Simulation summary

## rocksalt titanium(IV) carbide
DFT-PBEsol results
ρ<sub>calc</sub>: 5.025 g/cm³
mean nearest-neighbor separation: 2.147 Å
cell length a: 4.293 Å
average nearest-neighbor distance at the 6-coordinate Ti site: 2.147 Å
observed: density = 4.9 g/cm³ (fibre), a = 4.327 Å (fcc, X-ray diffraction)

## wolfram
DFT-r2SCAN results
V/N: 16 Å^3/atom
observed: volume = 15.85 Å³/atom (298 K, diffraction)

## calcite lutetium orthoborate [R-3c]
PET-OMat-S (machine-learned potential) results
bulk modulus B<sub>0</sub>: 149 GPa

## Ca3BN3 [P4/mmm]
DFT-PBE results
calculated minimum vertical band gap: 0.539 eV